First-principles data

When Nb₃Au₂ [I4/mmm, tetragonal] (+3% axial strain in the [100] direction) is calculated with HSE (remark: without LO-TO splitting), the highest zone-center phonon frequency is 252 cm-1.
We ran GGA-PBEsol on Cu2In [Cmcm] (+0.5% biaxial strain in the (001) plane) (remark: without LO-TO splitting) and found that its highest zone-center phonon frequency is 223 cm-1.
Experiment gives unstrained CuGaSe2 (I-42d) a highest zone-centre phonon of 257 cm⁻¹ (polarised infrared reflectivity). We ran HSE on chalcopyrite CuGaSe₂ [I-42d, tetragonal] (+0.8% axial strain in the [100] direction) (remark: without LO-TO splitting) and found that its highest zone-center phonon frequency is 246 cm-1.
We ran r²SCAN on Ga₂AlSb₃ [C222, orthorhombic] (remark: without LO-TO splitting) and found that its highest zone-center phonon frequency is 320 cm-1.
We ran GGA-PBEsol on Ti₃N₂O₃ [Cmcm, orthorhombic] (remark: without LO-TO splitting) and found that its highest zone-center phonon frequency is 727 cm-1.
We ran PET-MAD-S 1.6 (machine-learned potential) on Ti₂Rh [I4/mmm, tetragonal] (+1% (100) biaxial strain, out-of-plane dimension fixed) (remark: without LO-TO splitting) and found that its highest zone-center phonon frequency is 323 cm-1.
We ran SevenNet-l3i5 (machine-learned potential) on Ti₂Ru₃Al [P4/mmm, tetragonal] (remark: without LO-TO splitting) and found that its highest zone-center phonon frequency is 399 cm-1.
When Ti₂Si₃C₅ [P3m1, trigonal] (lattice fixed to that of W₂Si₃C₅) is calculated with r²SCAN (remark: without LO-TO splitting), the highest zone-center phonon frequency is 816 cm-1.
When L12 CrPd₃ [Pm-3m, cubic] (+2.25% [110]/[001] shear strain) is calculated with GGA-PBEsol (remark: not the ground state; without LO-TO splitting), the highest zone-center phonon frequency is 238 cm-1.
As measured, MgSiO3 (R-3) has a highest zone-centre phonon of 802 cm⁻¹ (powder, 293 K, Raman spectroscopy). We ran HSE on MgSiO₃ post-perovskite [Cmcm, orthorhombic] (remark: without LO-TO splitting) and found that its highest zone-center phonon frequency is 837 cm-1.
When Ta₂O₅ [Pbam, orthorhombic] is calculated with r²SCAN (remark: without LO-TO splitting), the highest zone-center phonon frequency is 1022 cm-1.
When Ba2Sr2P2O [I4/mmm] (+2% biaxial strain in the (001) plane) is calculated with PBEsol+D3(BJ) (remark: without LO-TO splitting), the highest zone-center phonon frequency is 332 cm-1.